Calculated properties

tetragonal SiS2 in I-42d, -0.8% biaxial strain in the (110) plane / HSE06 / calculated smallest direct gap 4.303 eV
ZnTe (zinc telluride) in I4/m / GGA-PBEsol (remark: without LO-TO splitting) / top optical phonon 212 cm-1; vs experiment: ZnTe (zinc blende, F-43m): highest zone-centre phonon 177 cm⁻¹ (single crystal, 300 K, off-resonance Raman)
TiW2CN2 in Amm2 / HSE06 / calculated band gap 0.0 eV
Ge4SSe2Te in P4mm / GGA-PBEsol / volume 22 Å³/atom
Rb2LiIrCl6 in I4/m / LDA / lowest optical phonon at the zone centre (negative if imaginary) 51.67 cm⁻¹
Pd3AgCu2 in P-3m1 / PET-OMat-S (machine-learned potential) / lowest optical phonon at the zone centre (negative if imaginary) 48.06 cm⁻¹
ZrNbSn in I4/mmm, biaxial ε∥ = +3%, (110) plane / MACE-MPA-0 (machine-learned potential) / energy relative to the unstrained cell 37.18 meV/atom / mean in-plane stress, positive in tension 8.661 GPa
La2NiPdMn2Ge4 in C222 / HSE06 / calculated band gap 0.0 eV
CaAlLaGa in F-43m / GGA-PBEsol / energy of formation -0.4 eV/atom
TlHBr in Immm / RPA@r²SCAN (remark: doubtful: it includes the strain energy of another functional's geometry) / energy of formation -0.6 eV/atom
VInAsF6 in P3 / LDA / calculated band gap 1.0 eV
dhcp palladium in P63/mmc, uniaxial [11-20] strain of -0.8% / r²SCAN / density of states within about 0.2 eV of the Fermi level 2.073 states/eV per atom / mean Fermi velocity 2.422 10⁵ m/s / energy relative to the unstrained cell 0.242 meV/atom / uniaxial stress, positive in tension -0.844 GPa
SrMg3SnN4 in Cm, biaxial ε∥ = +2.25%, (001) plane / HSE06 / volume 14 Å³/atom
InAl3N4 in Pmm2 / r²SCAN / static permittivity 9
GaAl2N3 in Immm, -1.6% uniaxial strain along [010] / r²SCAN / lattice constant a 2.915 Å / lattice constant b 4.036 Å / lattice constant c 8.750 Å / density 5.347 g/cm³ / mean distance to the nearest neighbour 2.018 Å / shortest distance from Al to its first shell of neighbours 2.018 Å
LiAgCaPbBr6 in R3 / HSE06 / calculated band gap 4.4 eV
Ga6N4PAs in P3m1 / GGA-PBEsol / shear modulus (Hill average) 65.92 GPa / Young's modulus (Hill average) 168.0 GPa / elastic constant C11 214.0 GPa / elastic constant C12 72.81 GPa / elastic constant C13 71.92 GPa / elastic constant C33 259.5 GPa
Rb2MgZn2Se4 in C2/m / LDA / mean electron mass 0.17 m_e
InGa2AlSb2As2 in Amm2 / PET-MAD-S 1.6 (machine-learned potential) / volume 27 Å³/atom
NaLiCdSnTe4 in I-4 / r²SCAN / energy of formation -0.7 eV/atom
WMo3S6Te2 in P3m1, biaxial ε∥ = -1.2%, (0001) plane / rVV10 / volume 20 Å³/atom
CClN in Pmmn, at a pressure of 6 GPa / rVV10 / volume 15 Å³/atom; vs experiment: CClN (Pmmn) at ambient pressure: volume 21.63 Å³/atom (diffraction)
Pt3Ag2Cu in P-3m1, +1% uniaxial strain along [11-20] / r²SCAN / mean transverse strain -0.319 %
MgZnO2 in I41/amd, uniaxial [001] strain of -1.6% / GGA-PBEsol / energy relative to the unstrained cell 1.523 meV/atom / uniaxial stress, positive in tension -3.133 GPa
BeAg2TiS4 in I-42m, uniaxial [100] strain of -1% / PET-OMat-S (machine-learned potential) (remark: without LO-TO splitting) / top optical phonon 468 cm-1
Ga2AlBSb4 in P3m1 / r²SCAN / volume 26 Å³/atom
Ba2Ag3In in Cm / r²SCAN / lattice constant a 11.45 Å / lattice constant b 5.087 Å / lattice constant c 8.228 Å / density 6.756 g/cm³ / mean distance to the nearest neighbour 3.086 Å / β of the conventional cell 133.0 °
MgB2SeS3 in Cm, biaxial ε∥ = +2.25%, (100) plane / PET-OMat-S+D3(BJ) (machine-learned potential) / energy relative to the unstrained cell 6.107 meV/atom / mean in-plane stress, positive in tension 2.475 GPa
TiTaIr2 in Pm, in the unit cell of ZrTaIr2 / GGA-PBEsol / density of states within about 0.2 eV of the Fermi level 0.734 states/eV per atom / mean Fermi velocity 3.183 10⁵ m/s / Drude plasma energy (mean over directions) 3.990 eV / resistivity times mean free path, ρλ (mean over directions) 11.96 10⁻¹⁶ Ω m²
MgInBr2Cl in P4/mmm / MS2 / calculated band gap 3.0 eV
Cu4SSeTe2 in P3m1, biaxial ε∥ = +1%, (10-10) plane / r²SCAN / lowest optical phonon at the zone centre (negative if imaginary) 35.47 cm⁻¹
Hg3MgSeTe3 in Pmm2 / SOGGA / shear modulus (Hill average) 12.58 GPa / Young's modulus (Hill average) 34.41 GPa / Poisson's ratio (Hill average) 0.368 / longitudinal speed of sound in a polycrystal 2.940 km/s / transverse speed of sound in a polycrystal 1.345 km/s / elastic Debye temperature 141.4 K